Computed values

Task: estimate the M05 result for a substitutional Pb impurity at the Ge site (Pb_Ge) in Ge3Si3N8 (space group P-6) (1 out of 6).
Answer: calculated largest energy gap near the Fermi level 4.993 eV and calculated energy separation between the highest filled and lowest empty states 4.993 eV

Q: What does DFT (LDA) give for a neutral Ga-on-Al antisite (site 1 of 4) in InGa3Al4P8 (space group R3m) (48-atom cell)?
A: The calculated largest energy gap near the Fermi level is 1.119 eV and the calculated energy separation between the highest filled and lowest empty states is 1.119 eV.

Task: estimate the TASK result for Ra2TlTaO6 (space group Fm-3m).
Answer: calculated largest energy gap near the Fermi level 2.837 eV and calculated energy separation between the highest filled and lowest empty states 2.837 eV

Q: What does DD-PBE0 give for Co2S25 (space group P1) (middle pair) (remark: doubtful)?
A: The calculated largest energy gap near the Fermi level is 0.965 eV.

Q: What does DFT-HSE06 give for a substitutional Ge impurity at the P site (Ge_P) in Na3InP2O8 (space group C2/m) (1 out of 8)?
A: The calculated largest energy gap near the Fermi level is 3.092 eV, the calculated energy separation between the highest filled and lowest empty states is 2.143 eV, the net μ_spin per cell is 1 μ_B and the maximum site-projected spin moment is 0.761 μ_B.

Q: What does r2SCAN+D3(BJ)-ATM give for a substitutional Au impurity at the In site (Au_In) (site 1 of 2) in bixbyite indium(III) oxide (1 out of 16)?
A: The calculated largest energy gap near the Fermi level is 0.909 eV and the calculated energy separation between the highest filled and lowest empty states is 0.581 eV.
Experimentally, undoped In2O3 (Ia-3) has a band gap of 2.7 eV.

Task: estimate the DFT-HSE06 result for a neutral H interstitial in Al7As4Sb3 (space group Imm2) (70-atom cell).
Answer: calculated largest energy gap near the Fermi level 1.402 eV and calculated energy separation between the highest filled and lowest empty states 0.000 eV
Measurements on Al7As4Sb3 (alloy, F-43m) find a band gap of 1.64 eV (film, photocurrent spectrum).

Q: What does DFT-HSE06 give for Cs3As2Cl9 (space group P-3m1)?
A: The calculated largest energy gap near the Fermi level is 3.423 eV and the calculated energy separation between the highest filled and lowest empty states is 3.423 eV.

Q: What does HISS give for a substitutional O impurity at the S site (O_S) in stannite silver zinc tin sulfide (1 out of 16)?
A: The calculated largest energy gap near the Fermi level is 1.659 eV and the calculated energy separation between the highest filled and lowest empty states is 1.659 eV.

Q: What does DD-PBE0 give for a neutral missing Br atom (v_Br) (site 1 of 2) in K2SrSnBr6 (space group R3) (30-atom supercell) (remark: doubtful)?
A: The calculated largest energy gap near the Fermi level is 2.690 eV.

Q: What does DD-r2SCANH give for gadolinium oxychloride (GdOCl) (space group P4/nmm)?
A: The calculated largest energy gap near the Fermi level is 6.797 eV, the calculated energy separation between the highest filled and lowest empty states is 6.797 eV and the maximum site-projected spin moment is 6.950 μ_B.

Task: estimate the DFT-HSE06 result for Zr2N2O (space group I4/mmm).
Answer: calculated largest energy gap near the Fermi level 2.692 eV and calculated energy separation between the highest filled and lowest empty states 2.692 eV

Q: What does TASK give for a substitutional C impurity at the N site (C_N) (5-fold site) in Ca3MnN3 (space group Cmcm) (1 out of 12)?
A: The calculated largest energy gap near the Fermi level is 0.464 eV and the calculated energy separation between the highest filled and lowest empty states is 0.464 eV.

Task: estimate the DFT-HSE06 result for K2CdPbO4 (space group P2/m) (remark: doubtful).
Answer: calculated largest energy gap near the Fermi level 2.142 eV

Q: What does DFT-HSE06 give for a neutral missing O atom (v_O) (site 1 of 4) in lanthanum niobate (LaNbO4) (space group P21) (24-atom supercell)?
A: The calculated largest energy gap near the Fermi level is 3.324 eV and the calculated energy separation between the highest filled and lowest empty states is 0.908 eV.
Experimentally, undoped LaNbO4 (monoclinic fergusonite, C2/c) has a band gap of 4.35 eV (powder, UV-vis diffuse reflectance).

Task: estimate the r2SCAN0 result for InNH5OF4 (space group P-1).
Answer: calculated largest energy gap near the Fermi level 8.307 eV and calculated energy separation between the highest filled and lowest empty states 8.307 eV

Task: estimate the DFT-HSE06 result for a neutral missing S atom (v_S) in Cs2Ni3S4 (space group Fmmm) (36-atom supercell).
Answer: calculated largest energy gap near the Fermi level 1.699 eV and calculated energy separation between the highest filled and lowest empty states 1.699 eV

Q: What does HISS give for Ra2PdO3 (space group Immm)?
A: The calculated largest energy gap near the Fermi level is 2.383 eV and the calculated energy separation between the highest filled and lowest empty states is 2.383 eV.

Q: What does r2SCAN+D3(BJ)-ATM give for Sc2In3Ga3N8 (space group Cm)?
A: The calculated largest energy gap near the Fermi level is 1.529 eV and the calculated energy separation between the highest filled and lowest empty states is 1.529 eV.

Task: estimate the vdW-DF2 result for a substitutional Co impurity at the Ge site (Co_Ge) in kesterite CZGS (space group I-4) (1 out of 5).
Answer: calculated largest energy gap near the Fermi level 0.224 eV and calculated energy separation between the highest filled and lowest empty states 0.000 eV
In experiments on undoped Cu2ZnGeS4 (I-4), the band gap is 2.07 eV (300 K, optical transmission).

Task: estimate the DFT-HSE06 result for Sb2Se2Te (space group R3m).
Answer: calculated largest energy gap near the Fermi level 0.625 eV and calculated energy separation between the highest filled and lowest empty states 0.625 eV

Q: What does PBE0 give for a substitutional As impurity at the P site (As_P) in RbPS3 (space group Immm) (1 out of 8)?
A: The calculated largest energy gap near the Fermi level is 3.366 eV and the calculated energy separation between the highest filled and lowest empty states is 3.366 eV.

Q: What does DD-RSH-CAM give for a neutral Kr interstitial in CaTlSbCl6 (space group P312) (27-atom cell)?
A: The calculated largest energy gap near the Fermi level is 5.163 eV and the calculated energy separation between the highest filled and lowest empty states is 5.163 eV.

Q: What does DFT-HSE06 give for a substitutional Re impurity at the As site (Re_As) in silver thioarsenate (Ag3AsS4) (space group Pmn21) (1 out of 4)?
A: The calculated largest energy gap near the Fermi level is 1.048 eV, the calculated energy separation between the highest filled and lowest empty states is 1.048 eV and the net μ_spin per cell is 2 μ_B.